Calculated properties

When TiWSi4 [Amm2] (-3.6% biaxial strain in the (001) plane) is calculated with TPSS, the computed band gap is 0.00 eV.
We ran MEAM (force field) on orthorhombic FeCoNi2 [Pmm2, no. 25] (+2.4% equibiaxial strain in (010)) and found that its volume is 11.5 Å³ per atom.
We ran PBEsol on orthorhombic SrTiO3 (strontium titanium trioxide) [Imma, no. 74] (uniaxial strain ε = -0.5% along [100]) and found that its lattice constant a is 5.480 Å, its lattice constant b is 7.787 Å, its lattice constant c is 5.531 Å, its density is 5.164 g/cm³, its mean distance to the nearest neighbour is 2.079 Å and its shortest distance from Ti to its first shell of neighbours is 1.951 Å. Experiment gives unstrained SrTiO3 (Pm-3m) a density of 5.13 g/cm³ (specific gravity).
We ran LDA on tetragonal SrCaRu2O6 [I-42m, no. 121] (uniaxial strain ε = +2% along [100]) and found that its volume is 11.3 Å³ per atom.
We ran PBE on cubic PtZn2 [Fm-3m, no. 225] and found that its density of states within about 0.2 eV of the Fermi level is 0.290 states/eV per atom, its mean Fermi velocity is 10.41 10⁵ m/s, its shear modulus (Hill average) is 12.54 GPa, its Young's modulus (Hill average) is 36.16 GPa, its elastic constant C11 is 117.7 GPa and its elastic constant C12 is 97.74 GPa.
We ran rev-vdW-DF2 on h-boron nitride [P6_3/mmc, no. 194] (uniaxial strain ε = -2.4% along [0001]) and found that its computed band gap is 3.35 eV. Experiment gives unstrained BN (hexagonal, P63/mmc) a band gap of 6.4 eV (approximate).
We ran r2SCAN on Nb5As6 [P63/mcm] and found that its volume is 18.9 Å³ per atom.
We ran r2SCAN on layered perovskite Li2SrTa2O7 [I4/mmm, no. 139] and found that its computed smallest direct gap is 3.146 eV. Measurements on Li2SrTa2O7 (Cmcm) find an optical gap of 3.9 eV (roughly, at an unstated temperature, by diffuse reflectance, on a powder).
When orthorhombic PdNi6AgIn4 [Pmm2, no. 25] is calculated with PBEsol, the density of states within about 0.4 eV of the Fermi level is 0.752 states/eV per atom.
We ran PBEsol on Pb2TiSnO6 [Pmm2] (+1.5% biaxial strain in the (001) plane) and found that its hole mass (harmonic mean over directions) is 0.599 m_e, its energy relative to the unstrained cell is 4.170 meV/atom and its mean in-plane stress, positive in tension is 3.588 GPa.
We ran PBE on rhombohedral Ge5SiN8 [R-3m, no. 166] and found that its lattice constant a is 5.819 Å, its lattice constant c is 14.23 Å, its density is 6.008 g/cm³, its mean distance to the nearest neighbour is 1.926 Å, its shortest distance from N to its first shell of neighbours is 1.890 Å and its longest distance from N to its first shell of neighbours is 2.009 Å.
We ran PET-OMAD-S (machine-learned potential) on trigonal InGaSb2 [P3m1, no. 156] and found that its lowest optical phonon at the zone centre (negative if imaginary) is 33.93 cm⁻¹.
We ran GFN1-xTB (tight binding) on R8 elemental silicon and found that its bulk modulus is 72 GPa. When it is measured, the bulk modulus is 108 GPa (Si-XII (r8), pressure derivative fixed at 5, compression).
When Mg2CdPI2Cl [P4/mmm] (-1% uniaxial strain along [001]) is calculated with PBE, the lattice constant a is 5.692 Å, the lattice constant c is 5.792 Å, the density is 4.259 g/cm³, the mean distance to the nearest neighbour is 2.846 Å, the shortest distance from Cl to its first shell of neighbours is 2.846 Å and the longest distance from Cl to its first shell of neighbours is 2.846 Å.
We ran PBE+U on monoclinic NiZnSi2O6 [C2/c, no. 15] and found that its largest spin moment on one atom is 1.810 μB.
When WC-type VN [P-6m2] is calculated with r2SCAN+rVV10, the density of states at the Fermi level is 0.099 states/eV per atom.